DFT results

## RhSbSe (P2$_{1}$3)
derived from a search for surface states (r2SCAN) results
semilocal E$_{g}$(surface)/E$_{g}$(bulk): 41 %

## Al$_{2}$GaFe$_{3}$ (P6$_{3}$/mmc), (10$\bar{1}$1) face
DFT-r2SCAN results
workfunction: 4.21 eV

## BiPtPd$_{2}$ (Pmma)
MS2 results
calculated energy gap: 0.00 eV

## Ga$_{4}$Co$_{3}$Mn (P4/mmm)
DFT-r2SCAN results
ΔE$_{f}$: -0.18 eV atom⁻¹

## In$_{7}$Ag$_{16}$YB$_{8}$S$_{32}$ (I$\bar{4}$), (102) face
DFT-r2SCAN results
surface formation energy: 0.39 J/m²

## Ni$_{7}$Mg$_{24}$LiO$_{32}$ (P4/mmm)
r2SCAN+U results
total magnetic moment per atom: 0.02 Bohr magnetons per atom

## thortveitite-type indium disilicate
B3LYP results
average volume per atom: 12.2 Å3/atom
measured: volume = 11.89 Å³/atom (300 K, diffraction)

## Pt$_{4}$La$_{2}$B (P2$_{1}$/m)
DFT-PBEsol results
total magnetic moment per atom: 0.00 Bohr magnetons per atom

## Al$_{2}$Ga$_{2}$Pr (I4/mmm), (103) face
DFT-r2SCAN results
workfunction: 4.02 eV

## Ti$_{3}$PtBa$_{4}$O$_{12}$ (R$\bar{3}$m)
DFT-r2SCAN results
bulk elastic modulus: 138 GPa

## AlY$_{3}$ (Pm$\bar{3}$m), (221) face
DFT-r2SCAN results
surface formation energy: 1.06 J/m²

## Mg3ZrCu8 (P3m1)
DFT-r2SCAN results
ΔE$_{f}$: -0.14 eV atom⁻¹